Simulation summary

Compound  Space group  Theory  Formation enthalpy [eV atom⁻¹]  observed
AgCu15Al16Se24S8  P1, triclinic  B3LYP  -0.95  -
Ti6GaSi  P-6m2, hexagonal  r2SCAN  -0.42  -
Bi2VO5  Ama2, orthorhombic  r²SCAN+rVV10  -1.79  -
monoclinic Li2ZrO3  C2/c  r2SCAN  -2.97  formation enthalpy -1760.2 kJ/mol (298.15 K)
ordered BaHf0.125Ti0.875O3  I4mm, tetragonal  r2SCAN  -3.43  -
HfTiN  P-3m1  r2SCAN  -1.35  -
B33 HfPt  Cmcm, orthorhombic  r2SCAN  -1.24  formation enthalpy -226 kJ/mol (experimental value quoted from Gachon et al.)
Zr15N16  P-1, triclinic  PBEsol  -1.88  -